First-principles data

Calculations on ordered Sb<sub>2</sub>S<sub>1.5</sub>SeTe<sub>0.5</sub> in No. 156 (uniaxially strained by -0.75% along [1-100]) with LDA yield a computed E<sub>gap</sub> of 0.36 eV.
Calculations on FeCo<sub>5</sub>Li<sub>2</sub> in No. 139 with PBEsol+DMFT yield a computed E<sub>gap</sub> of 0.00 eV.
With HSE06, we obtain for YAg<sub>2</sub>Ga<sub>2</sub> in No. 139 (under an applied pressure of 7.5 GPa) a computed E<sub>gap</sub> of 0.00 eV.
Calculations on Ga<sub>3</sub>AlAsBi<sub>3</sub> in No. 25 (in the unit cell of Ga<sub>3</sub>AlPBi<sub>3</sub>) with WC yield a computed E<sub>gap</sub> of 0.00 eV.
With HSE06, we obtain for ZnCN2 in P63/mmc a computed E<sub>gap</sub> of 3.11 eV. In experiments on ZnCN2 (I-42d), the band gap is 4.32 eV (indirect gap).
Calculations on Zn<sub>5</sub>CdSiO<sub>8</sub> in No. 71 with PBEsol yield a computed E<sub>gap</sub> of 0.66 eV.
Calculations on BaPbMnO<sub>4</sub> in No. 107 with HISS yield a computed E<sub>gap</sub> of 1.60 eV.
Calculations on ordered GaTe<sub>0.375</sub>Se<sub>0.625</sub> in No. 156 with r2SCAN+D3(BJ) yield a computed E<sub>gap</sub> of 0.85 eV.
Calculations on PbNiBiF in No. 129 with HSE06 yield a computed E<sub>gap</sub> of 0.00 eV.
Calculations on BaMg2Hg3O6 in C2/m with DD-RSH-CAM+SOC yield a computed E<sub>gap</sub> of 4.46 eV.
With r2SCAN, we obtain for Ti2CrMo in P4/mmm (on the lattice of V2CrMo) a computed E<sub>gap</sub> of 0.00 eV.
With PBEsol, we obtain for Co<sub>4</sub>Al<sub>3</sub>Si in No. 123 (under an applied pressure of 2.5 GPa) a computed E<sub>gap</sub> of 0.00 eV.
Calculations on Pb<sub>4</sub>Sn<sub>3</sub>S<sub>6</sub>Se in No. 8 (uniaxially strained by +1% along [010]) with HSE06 yield a computed E<sub>gap</sub> of 0.46 eV.
Calculations on ordered LaCuAl<sub>0.5</sub>Ga<sub>2.5</sub> in No. 38 (uniaxially strained by -2.4% along [001]) with r2SCAN yield a computed E<sub>gap</sub> of 0.00 eV.
Calculations on LiAlO<sub>2</sub> in No. 194 with WC yield a computed E<sub>gap</sub> of 3.98 eV.
Calculations on tetragonal LaVO4 in I41/amd with PBEsol yield a computed E<sub>gap</sub> of 3.03 eV. As measured, LaVO4 (monoclinic monazite, P21/c) has a band gap of 3.5 eV (powder).